Computed values

At the DFT-LDA level, WMoTe4 (P21/m) shows a density of states N(E) averaged over approximately E_F ± 0.4 eV of 0.343 states/eV per atom. According to DFT-LDA, a neutral O interstitial in TaNbC (P3m1) (27-atom cell) has a density of states N(E) averaged over approximately E_F ± 0.4 eV of 0.412 states/eV per atom. According to DFT (PBE), a (001) slab of AlSc2N3 (Immm, #71) (9.2 Å thin film) has a calculated lowest direct bandgap of 0.924 eV. According to PBE+D3(BJ), VS2 (P-3m1) has an a-axis lattice constant of 3.140 Å, a c lattice constant of 5.608 Å, a density of 3.990 g cm⁻³, a ⟨d_NN⟩ of 2.332 Å and a mean interlayer spacing ⟨d⟩ of 5.608 Å. In the lab, it shows a = 3.23 Å. According to DFT (PBEsol), Ge substituting for As in TaNbAsP (Imm2) (1 in 9) has a substitution energy of 0.98 eV. At the DFT (PBE) level, ordered Sn0.5Ge0.5S0.5Te0.5 (R3m, #160) (remark: doubtful: it includes the strain energy of another functional's geometry) shows a formation energy from the elements of -0.21 eV atom⁻¹. According to DFT-LDA, S substituting for N in ZrNbCN (R3m) (25% S) has a density of states N(E) averaged over approximately E_F ± 0.4 eV of 0.242 states/eV per atom. According to HSE06@PBE, a two-dimensional crystal of Bi2Te3 (bismuth(III) telluride) (R-3m, #166) (number of layers: 3) has an ionization potential (IP) of 5.01 eV. When Bi2Te3 (R-3m) is measured, the ionisation energy is 5.3 eV (photoemission threshold). At the rev-vdW-DF2 level, a (110) slab of rocksalt lanthanum monoselenide (10.6 Å thin film) shows an electron work function of 2.84 eV. At the RPBE level, a (100) slab of rutile germanium oxide (P42/mnm, #136) (4.5 Å thin film) shows a calculated lowest direct bandgap of 2.560 eV. As measured, bulk GeO2 (rutile, P42/mnm) has a band gap of 4.68 eV. At the r2SCAN meta-GGA level, the (111) surface of cubic SrF2 (Fm-3m) (13.2 Å film) shows a ⟨d_NN⟩ of 2.497 Å, a film thickness t from the outermost nuclear positions of 11.67 Å and a minimum interatomic distance of 2.491 Å. At the LDA (VWN) level, the (010) surface of TiAl2 (Cmmm) (6.1 Å film) (remark: doubtful: it includes the strain energy of another functional's geometry) shows a surface formation energy of 1.83 J m-2.